DFT results

Formula & Space group & System & observed & Functional & Remark & Result \\
\hline
Be2Sn2PAs3 & C2 & - & - & HSE06 & - & mean distance from Sn to its 4 nearest neighbours 2.586 Å \\
Na3ScO3 & Pm-3m & - & - & HSE06 & - & calculated band gap 3.7 eV \\
RbNaZnS2 & C2/c & - & - & r2SCAN+D3(BJ)-ATM & - & hole mass (harmonic mean over directions) 0.994 m_e \\
Sc$_2$SiO$_5$ & Cmc2$_1$ & - & - & r2SCAN & - & transverse speed of sound in a polycrystal 4.664 km/s; elastic Debye temperature 685.2 K \\
D019 Fe$_3$Sn & - & +1.8% shear strain between [11-20] and [0001] & - & r2SCAN & without LO-TO splitting & highest zone-center phonon frequency 267 cm-1 \\
Ti$_2$NiB$_2$ & Cmmm & - & - & SevenNet-0 (machine-learned potential) & - & bulk modulus 241 GPa \\
Hf$_3$Zr$_2$S$_6$Se$_4$ & P3m1 & at 0.5 GPa & - & HSE06+D3(BJ) & - & calculated band gap 0.7 eV \\
Sr$_2$CuO$_2$F$_2$ & I4/mmm & - & - & MS-B86bl & - & density of states within about 0.2 eV of the Fermi level 0.099 states/eV per atom \\
Ta$_4$Rh$_4$Ga$_2$BiSb & I$\bar{4}$ & - & - & r2SCAN+rVV10 & - & volume 19 Å³/atom \\
ZnSe & I4/m & - & ZnSe (F-43m): refractive index = 2.4 (infrared); ZnSe (phase not stated): electronic permittivity = 5.9 (optical dielectric constant) & r2SCAN & - & lowest optical phonon at the zone centre (negative if imaginary) 43.17 cm⁻¹; mean electronic relative permittivity 5.421; long-wavelength refractive index (mean over directions) 2.328 \\
BaSrCrTaO$_6$ & F$\bar{4}$3m & at 6 GPa & - & PBEsol+U & not the ground state & largest spin moment on one atom 2.685 μB \\
chalcopyrite ZnGeAs2 & I-42d & +3.6% biaxial strain in the (110) plane, other dimensions held & unstrained ZnGeAs2 (chalcopyrite, I-42d): band gap = 1.15 eV (300 K) & LC-ωPBE & - & calculated band gap 5.0 eV \\
NbNiGe & P4/nmm & on the lattice of ZrNiGe & - & r2SCAN & - & phonon-limited resistivity at 300 K 70 μΩ cm \\
FrRuCl$_2$F$_4$ & P$\bar{1}$ & - & - & HSE12 & not the ground state; doubtful & mean electron effective mass 2.83 m_e \\
rhombohedral KNbO$_3$ & - & +1% uniaxial strain along [1-100] & unstrained KNbO3 (P4mm): volume = 12.98 Å³/atom (diffraction) & PET-OMAD-S+D3(BJ) (machine-learned potential) & doubtful: the cells may differ in a second way, such as a distortion that only some of them made, so their differences needn't come from the stated change & volume 13 Å³/atom \\
ZnHg4SSeTe3 & Cm & - & - & TM & doubtful: it includes the strain energy of another functional's geometry & formation energy -0.2 eV/atom \\
Ga2Sb & P63/mmc & -1.2% uniaxial strain along [0001] & - & HSE06 & - & volume 22 Å³/atom \\
Cs2AgAuCd2Se4 & C2/m & - & - & PBEsol & - & formation energy -0.7 eV/atom \\
Na3TeF & Pm-3m & at 4 GPa & - & PBEsol & - & volume 18 Å³/atom \\
Ga$_2$Ge$_2$O$_7$ & C2/m & - & - & PBEsol & - & mean electron effective mass 0.26 m_e \\
Sc3Ir2Ni & Cmmm & - & - & PBEsol & - & volume 16 Å³/atom \\
MgCd$_2$WN$_4$ & I$\bar{4}$2m & on the lattice of MgZn2WN4 & - & vdW-DF-cx & - & calculated band gap 2.0 eV \\
Mg4ZnSe5 & R3m & +1.5% uniaxial strain along [1-100] & - & PBEsol & - & calculated band gap 1.8 eV \\
AlNi & Cmmm & - & - & PBEsol & - & density of states within about 0.4 eV of the Fermi level 0.403 states/eV per atom; highest zone-centre vibration of the computed cell 407.9 cm⁻¹ \\
BSeF & Amm2 & on the lattice of BSF & - & HSE06+D3 & - & lowest optical phonon at the zone centre (negative if imaginary) 82.20 cm⁻¹ \\
NiPd$_5$GeSi$_2$ & Amm2 & - & - & r2SCAN & - & volume 14 Å³/atom \\
spinel CdIn2O4 & Fd-3m & +0.5% uniaxial strain along [001] & - & r2SCAN & - & energy relative to the unstrained cell 0.094 meV/atom; uniaxial stress, positive in tension 0.435 GPa \\
YCuSe$_2$ & P2/m & on the lattice of YCuS2 & - & HSE06 & - & calculated smallest direct gap 1.688 eV \\
ScCoZn & Imma & - & - & r2SCAN & without LO-TO splitting & highest zone-center phonon frequency 318 cm-1 \\
CaBePH & P3m1 & - & - & PET-OMAD-S (machine-learned potential) & - & shear modulus (Hill average) 53.61 GPa; Young's modulus (Hill average) 128.1 GPa; elastic constant C11 166.3 GPa; elastic constant C12 45.48 GPa; elastic constant C13 31.56 GPa; elastic constant C33 101.9 GPa \\
MgCdZn$_2$Se$_4$ & Amm2 & - & - & r2SCAN+D3(BJ) & - & calculated band gap 1.8 eV \\
Sr6SeTe5 & C2/m & - & - & TASK & - & calculated band gap 3.0 eV \\